DFT results

SCAN gives MnZrCaSrO6 (#47) a largest local spin magnetic moment μ_spin of 2.659 Bohr magnetons. r2SCAN meta-GGA gives Os2Mn2O9 (#43) a largest local spin magnetic moment μ_spin of 4.280 Bohr magnetons. DFT (PBE) gives thortveitite-type Mn2P2O7 (#12) ((100) in-plane biaxial strain of +1%, no out-of-plane cell relaxation) a largest local spin magnetic moment μ_spin of 4.517 Bohr magnetons. HSE06 hybrid DFT gives a sheet of CoCl2 (+1.2% biaxial strain in its plane) a largest local spin magnetic moment μ_spin of 2.688 Bohr magnetons. WC predicts that Mo2NaO4 (#141) has a largest local spin magnetic moment μ_spin of 1.289 Bohr magnetons. DFT-LDA predicts that rhombohedral CrBr3 ((0001) in-plane biaxial strain of -1.5%) has a largest local spin magnetic moment μ_spin of 2.737 Bohr magnetons. In experiments on unstrained CrBr3 (rhombohedral layered, R-3), the ordered moment is 2.74 μB (for Cr, 6 K, neutron powder diffraction). DFT (PBEsol) predicts that hcp Ni ((11-20)-layered antiferromagnetic order) has a largest local spin magnetic moment μ_spin of 0.000 Bohr magnetons. Measurements on Ni (fcc, Fm-3m) find an ordered moment of 0.6 μB (for Ni, 0 K, neutron diffraction). DFT (PBE) gives Mn4Al11 (P-1) (+3.6% biaxial strain in the (100) plane, other dimensions held) (remark: doubtful) a largest local spin magnetic moment μ_spin of 1.945 Bohr magnetons, a strain energy of 28.62 meV atom⁻¹ and an average in-plane normal stress (+ tensile, − compressive) of 7.740 GPa. TPSS predicts that Li8VO6 (R-3) has a largest local spin magnetic moment μ_spin of 0.951 Bohr magnetons. DFT (PBEsol) gives VHf2SiO8 (#115) (pressure: 1.5 GPa) a largest local spin magnetic moment μ_spin of 0.831 Bohr magnetons. PBEsol+U predicts that FeMnP2O6 (#8) has a largest local spin magnetic moment μ_spin of 4.637 Bohr magnetons. DFT (PBEsol) predicts that LiVI2F (#10) has a largest local spin magnetic moment μ_spin of 2.011 Bohr magnetons. r2SCAN meta-GGA gives NaVS2 (R-3m) (on the lattice of NaVSe2) a largest local spin magnetic moment μ_spin of 1.903 Bohr magnetons. PBE+U gives VZn4InO7 (#194) a largest local spin magnetic moment μ_spin of 1.890 Bohr magnetons. PBEsol+U gives MnO2 (P42nm) (+3% biaxial strain in the (001) plane) a largest local spin magnetic moment μ_spin of 3.009 Bohr magnetons. In the lab, unstrained MnO2 (P42/mnm) shows an ordered moment of 2.34 μB (for Mn). DFT (PBE) predicts that FeNaO2 (#12) ((100) in-plane biaxial strain of +1.6%) has a largest local spin magnetic moment μ_spin of 3.832 Bohr magnetons, a strain energy of 2.909 meV atom⁻¹ and an average in-plane normal stress (+ tensile, − compressive) of 3.081 GPa. Measurements on unstrained FeNaO2 (β, Pna21) find an ordered moment of 4.2 μB (for Fe, 290 K).